r2SCAN+rVV10 gives Rb$_2$PdC$_4$ (P$\bar{3}$m1) a magnetic moment of 0.00 μB per atom.
When BaZrO3 (Pm-3m) is measured, the formation enthalpy is -1780 kJ/mol (298 K, Barin's thermochemical tables). LDA predicts that BaZrO$_3$ (R$\bar{3}$c) has a formation energy of -3.66 eV per atom.
GW (G₀W₀@r2SCAN) gives brucite (Mg(OH)$_2$) a calculated band gap of 8.40 eV.
HSE06 gives Ba$_3$InS$_4$Cl (I4/mcm) a calculated band gap of 3.85 eV.